| Compound | Symmetry | System | Functional | Remark | Result | measured |
|---|---|---|---|---|---|---|
| LiCd2AlSe4 | I-4 | at 4 GPa | r2SCAN | without LO-TO splitting | top zone-centre optical mode 426 cm-1 | - |
| rhombohedral ZrSn2S6 | R-3 | - | r2SCAN+D3(BJ) | - | calculated E_gap 0.8 eV | - |
| tetragonal CsCdBi | P4/nmm | - | r2SCAN | - | atomic volume 39 A^3/atom | - |
| hexagonal ErPt5 | P6/mmm | - | r2SCAN | doubtful | electronic DOS in a window of about ±0.2 eV centered on the Fermi energy 1.180 states/eV per atom | - |
| tetragonal Mg4RhNi | P4/mmm | - | PBEsol | - | ρ(300 K) 7 uOhm cm | - |
| monoclinic Sr6SbAs2Br3 | C2/m | - | r2SCAN | - | atomic volume 35 A^3/atom | - |
| rhombohedral CsOsF6 | R-3 | -1.5% axial strain in the [1-100] direction | r2SCAN | - | lowest optical phonon frequency at Γ (imaginary shown as negative) 65.11 cm-1 | - |
| rhombohedral ThCdNAs | R-3m | [11-20] axis strained by +1.5%, remaining dimensions unchanged | r2SCAN+rVV10 | - | strain energy E_s 2.388 meV atom⁻¹; uniaxial stress (+ tensile, − compressive) 2.428 GPa | - |
| tetragonal ZrRhAg2 | I4/mmm | - | r2SCAN | - | electronic DOS in a window of about ±0.2 eV centered on the Fermi energy 0.262 states/eV per atom; mean magnitude of the group velocity on the Fermi surface 6.276 10⁵ m/s; Drude ħω_p (rms average over x, y and z) 4.419 eV; Drude plasma frequency for light polarized in the basal plane 4.970 eV; unscreened plasma frequency along c 3.031 eV; product of resistivity and electron mean free path, averaged over directions 18.95 10⁻¹⁶ Ω m² | - |
| B-type Sc2O3 | - | -0.75% axial strain in the [001] direction | PBEsol | without LO-TO splitting | top zone-centre optical mode 679 cm-1 | unstrained Sc2O3 (Ia-3): highest zone-centre phonon = 669 cm⁻¹ (powder, Raman) |
| Ti2Ru3Ga | P4/mmm | - | HSE06 | - | isotropic shear modulus μ (Hill approximation) 118.6 GPa; polycrystalline Young's modulus (Hill) 305.5 GPa; elastic stiffness constant C11 454.5 GPa; elastic stiffness constant C12 127.4 GPa; elastic stiffness constant C13 140.6 GPa; elastic stiffness constant C33 434.9 GPa | - |
| L12 Pt3Ni | Pm-3m | applied [110]–[001] shear of +2.25% | r2SCAN | - | calculated E_gap 0.0 eV | - |
| KHBrI | Pm | - | MVS | doubtful | orientationally averaged effective hole mass (harmonic average) 0.860 m0 | - |
| tetragonal Ga4CO4 | I-4 | - | GW (G₀W₀@HSE06) | - | calculated direct band gap 4.337 eV | - |
| rhombohedral BeZn3Te4 | R3m | applied [1-100]–[0001] shear of +4.5% | r2SCAN | - | low-frequency dielectric constant 10 | - |
| cubic ZrCdZn2 | F-43m | - | vdW-DF3-opt1 | - | atomic volume 17 A^3/atom | - |